Calculations on NaTl-type LiAl with PET-OMAD-S (machine-learned potential) (remark: without LO-TO splitting) yield a highest optical phonon frequency at Γ of 359 cm^-1.

With LAK, we obtain for RuCo₂NiSi₈ (No. 160) a mean density of states in a window of roughly ±0.4 eV centred on EF of 0.295 states/eV per atom.

Calculations on HfTi₃O₈ (No. 8) (+1.2% biaxial strain parallel to (010)) with DFT-PBEsol (remark: doubtful) yield a me* of 2.39 m₀.

Calculations on Zn3S2Se (I-4m2) with PBE+D3(BJ) yield a C33 of 95.98 GPa, a C44 of 42.66 GPa, a Poisson's ratio νH in the Hill approximation of 0.313, a polycrystalline P-wave velocity of 4.976 km/s, a transverse acoustic velocity vT in polycrystalline form of 2.598 km/s and a Debye temperature derived from elastic moduli of 315.6 K.

With revPBE+U+D4, we obtain for Mg₃ZnO₄ (No. 221) (sheared by +1.5% between the [001] and [110] axes) (remark: doubtful) a hole eff. mass (directional harmonic avg.) of 1.005 m₀.

Calculations on EuIn₂Si₂ (No. 99) (uniaxially strained by +2.4% along [001]) with DFT-r2SCAN (remark: doubtful) yield a mean density of states in a window of roughly ±0.2 eV centred on EF of 0.403 states/eV per atom and a spin polarization P close to the Fermi level of 61.85 %.

Calculations on InMo (No. 221) with DFT-r2SCAN yield a computed bandgap energy of 0.00 eV.

With DFT-PBEsol, we obtain for cubic spinel Ge₃N₄ a formation energy from the elements of -0.12 eV/atom. As measured, Ge3N4 (phase not stated) has a formation enthalpy of -0.101 eV/atom (298 K).

With DFT-PBE, we obtain for CaMg2Sb2 (P-3m1) a C13 of 20.90 GPa, a C33 of 66.73 GPa, a C44 of 26.74 GPa, a Poisson's ratio νH in the Hill approximation of 0.233, a polycrystalline P-wave velocity of 4.413 km/s and a transverse acoustic velocity vT in polycrystalline form of 2.603 km/s. As measured, it has a longitudinal speed of sound of 4.33 km/s (polycrystal) and a transverse speed of sound of 2.716 km/s (polycrystal).

Calculations on SnGe₂Sb₂Se₆ (No. 160) with r2SCAN+rVV10 (remark: doubtful: the average over energy may be far from the value at the Fermi level itself, and can even change the other way) yield a mean density of states in a window of roughly ±0.4 eV centred on EF of 0.157 states/eV per atom.

Calculations on CoAg (No. 187) (in the ferromagnetic phase) with revPBE yield a mean density of states in a window of roughly ±0.4 eV centred on EF of 1.000 states/eV per atom, a spin polarization P close to the Fermi level of -70.64 % and a largest local magnetic moment (spin contribution) of 1.842 μB.

With DFT-PBEsol, we obtain for a sheet of SnS2 a hole eff. mass (directional harmonic avg.) of 0.461 m₀ and an average in-plane Young's modulus Y2D of 70.20 N/m.